When PtNiGeSi (No. 6) is calculated with PET-OMat-S (machine-learned potential) (remark: without LO-TO splitting), the highest optical phonon frequency at Γ is 364 cm^-1.
When a 2D slab of Hf₂ZrS₂Se₄ (uniaxial strain of +1.5% in the sheet plane, transverse to the shortest primitive vector) is calculated with HSE06@PBE, the electron affinity is 4.6 eV.
When the tin magnesium oxide SnMgO₂ (No. 11) is calculated with LDA (remark: doubtful: it includes the strain energy of another functional's geometry), the formation energy is -1.9 eV/atom.
When Hf₄TiC₂N₃ (No. 160) is calculated with r²SCAN, the average volume per atom is 12 A^3/atom.
We ran HSE03 on a sheet of CuAlI4 (+1% biaxial strain in its plane) and found that its valence band maximum below the vacuum level is 5.6 eV.
Experimentally, Ta2O5 (Amm2) has a band gap of 4.0 eV (powder, diffuse reflectance). We ran GGA-PBEsol on tantala (No. 139) and found that its calculated E_g (direct) is 1.575 eV.
We ran MACE-MPA-0 (machine-learned potential) on the Mg-Sc-Tl compound Mg₃Sc₃Tl₂ (No. 38) and found that its incompressibility is 45 GPa.
When Zr₃SiO₈ (No. 47) (at the lattice parameters of Zr₃TiO₈) is calculated with r²SCAN, the mean nearest-neighbour distance is 2.096 angstrom and the average nearest-neighbor distance at the 8-coordinate Si site is 2.064 angstrom.
We ran PW91 on Ti4C3N (Pm-3m) and found that its calculated bandgap is 0.0 eV.
Measurements on In0.75Ga0.25P (P63mc) find a band gap of 1.6 eV (nanostructure, 10 K, photoluminescence assigned to band-to-band emission). We ran PBE+D3 on ordered In₀.₇₅Ga₀.₂₅P (No. 215) and found that its calculated bandgap is 0.8 eV.
We ran MACE-MPA-0 (machine-learned potential) on Ga6N5P (Cm) and found that its G_VRH is 67.39 GPa and its aggregate Young's modulus Y (VRH) is 167.9 GPa.
We ran SevenNet-l3i5 (machine-learned potential) on YGaO3 (P63/mmc) and found that its lowest optical-branch frequency at the BZ center (negative for an imaginary mode) is 99.49 cm^-1.
When unstrained NaVO2 (C2/m) is measured, the ordered moment is 0.98 μB (powder, for V). We ran GGA-PBE on alpha-NaVO₂ (biaxially strained by +1.5% in the (001) plane) (remark: not the ground state) and found that its largest atomic spin magnetic moment is 1.510 μB.
We ran GGA-PBEsol on ordered Sn₀.₅Si₀.₅O₂ (No. 20) and found that its formation energy is -2.1 eV/atom.
We ran optB88-vdW on 4H-Ge (P63/mmc) (+2.25% biaxial strain in the (10-10) plane) and found that its lowest optical-branch frequency at the BZ center (negative for an imaginary mode) is 45.19 cm^-1.
We ran GGA-PBEsol on a 2D slab of gallium(II) telluride (at the lattice parameters of GaSe) and found that its m_e* is 0.27 m₀.
When ordered Na₀.₇₅Li₀.₂₅S (No. 156) (biaxially strained by +1% in the (0001) plane) is calculated with GGA-PBEsol, the calculated E_g (direct) is 1.194 eV.
We ran GGA-PBEsol on the lead ruthenium sulfide Pb₃Ru₂S₇ (No. 12) (at a pressure of 1 GPa) and found that its a-axis length is 6.091 angstrom, its lattice parameter b is 6.257 angstrom, its length of lattice vector c is 13.13 angstrom, its D_calc is 7.182 g cm⁻³, its mean nearest-neighbour distance is 2.468 angstrom and its first-shell ⟨d⟩ at the Pb site is 3.252 angstrom.
We ran PET-OMat-S (machine-learned potential) on the Fe-Co-Pt compound Fe₅Co₃Pt₂ (No. 166) and found that its formation energy is 0.0 eV/atom.
We ran GGA-PBEsol on a 2D slab of Ge₂PBr (in-plane ε_xx = ε_yy = -2%) and found that its reciprocal of the direction-averaged inverse hole effective mass is 0.257 m₀, its strain energy per atom is 5.090 meV atom⁻¹ and its mean in-plane 2D stress (positive = tensile) is -2.029 N/m.
When B4 magnesium sulphide is calculated with r²SCAN, the lowest optical-branch frequency at the BZ center (negative for an imaginary mode) is 91.85 cm^-1.
We ran vdW-DF2 on ZrMoCN (No. 156) (remark: doubtful: it includes the strain energy of another functional's geometry) and found that its formation energy is -0.6 eV/atom.
When GST-225 (No. 8) (under biaxial strain of +3% in the (001) plane, other dimensions fixed) is calculated with GGA-PBEsol, the half-trace of the in-plane stress tensor (compression negative) is 2.780 GPa.
We ran GGA-PBEsol on scandium aluminate (No. 167) and found that its m_e* is 2.08 m₀.